Calculated properties

crystal  space group  case  theory  volume per atom [Å³ per atom]  experiment
Zn5Se4Te  I-4m2, no. 119  -  PBE+D3(BJ)  24.0  -
In2PAs  P3m1, no. 156  -  CHGNet 0.3.0+D3(BJ) (machine-learned potential)  26.7  -
AlIn2Y3N6  P4mm, no. 99  -  r2SCAN meta-GGA  13.2  -
6H-zinc sulfide  P63mc, no. 186  initial space group P63mc, form 2  Stillinger-Weber (force field)  19.7  ZnS (4-layer polytype, P63mc): volume 19.81 Å³/atom (diffraction)